Simulation summary

L12 Fe3Pt, +3% biaxial strain in (111), no Poisson relaxation
functional: HSE
density of states within about 0.2 eV of the Fermi energy: 0.274 states/eV per atom
near-EF spin polarization: -34.05 %
largest atomic spin magnetic moment: 3.322 μ_B
expt.: unstrained Fe3Pt (ordered fcc, Pm-3m): ordered moment = 2.7 μB (for Fe)

AgRhTe2 in R-3m, no. 166
functional: HSE12s
remark: doubtful
computed band gap: 0.20 eV

CaScCu2Sn2 in P-3m1, no. 164
functional: r²SCAN
E_f: -0.54 eV per atom

Au2PdIn in I4/mmm
functional: AM05
remark: doubtful: it includes the strain energy of another functional's geometry
E_f: -0.28 eV per atom

Hf2Pd in I4/mmm, no. 139
functional: r²SCAN
V/N: 19.3 Å³/atom
expt.: volume = 19.48 Å³/atom (diffraction)

YAuTe2 in R-3m, no. 166
functional: HSE
E_f: -1.03 eV per atom

InGa2AuAs4 in Pmm2
functional: AM05
density of states within about 0.2 eV of the Fermi energy: 0.327 states/eV per atom

TaZnAl in P4/nmm, no. 129, same cell size and shape as TaAuAl
functional: WC
density of states within about 0.2 eV of the Fermi energy: 0.494 states/eV per atom

ScPd5S in P4/mmm
functional: HSE
remark: doubtful: the average over energy may be far from the value at the Fermi level itself, and can even change the other way
density of states within about 0.2 eV of the Fermi energy: 0.345 states/eV per atom

NiPdIn4 in P4/mmm, no. 123
functional: OFR2
density of states within about 0.2 eV of the Fermi energy: 0.426 states/eV per atom

In2HfBr6 in C2/m, no. 12
functional: DD-RSH-CAM+SOC
computed Eg (direct): 4.342 eV

MgF2 in Fd-3m
functional: HSE
computed band gap: 8.54 eV
expt.: MgF2 (P42/mnm): band gap = 12.4 eV (reflectance)

MgAgGaTe3 in Cm, no. 8
functional: vdW-DF
V/N: 34.5 Å³/atom

LiRuGa2 in Fm-3m
functional: r²SCAN
electron-phonon resistivity at 300 K: 23.2 uOhm cm

BaCdS2O8 in R-3, no. 148, same cell size and shape as BaMgS2O8
functional: r²SCAN
remark: without LO-TO splitting
highest optical phonon frequency at Γ: 1177 cm-1

ordered Sr1.5Ca0.5Li in P4/mmm, no. 123
functional: r²SCAN
ρλ along the c-axis: 16.72 10⁻¹⁶ Ω m²

Ta8MnMo in P-1, no. 2
functional: TM
V/N: 16.9 Å³/atom

La2CuSbS5 in Ima2, no. 46
functional: HSE
wavenumber of the lowest-lying optical phonon at the Brillouin zone centre (negative if imaginary): -33.49 cm-1

GeSnS2Se2 in Pm, no. 6
functional: r2SCAN+rVV10
wavenumber of the lowest-lying optical phonon at the Brillouin zone centre (negative if imaginary): 80.61 cm-1

RbAcSe2 in P63/mmc
functional: r²SCAN
E_f: -2.10 eV per atom

LiVTe2 in P63/mmc, +2% biaxial strain in the (0001) plane
functional: DFT-LDA
remark: without LO-TO splitting
highest optical phonon frequency at Γ: 336 cm-1

Mn2Pt3 in I4/mmm, no. 139
functional: GGA-PBEsol
remark: not the ground state
magnetic moment per atom: 1.65 μB per atom

ScGa2Al2N5 in R3m
functional: GGA-PBEsol
remark: without LO-TO splitting
highest optical phonon frequency at Γ: 782 cm-1

TiNbRu4Al2 in P4/mmm, no. 123
functional: GGA-PBEsol
computed band gap: 0.00 eV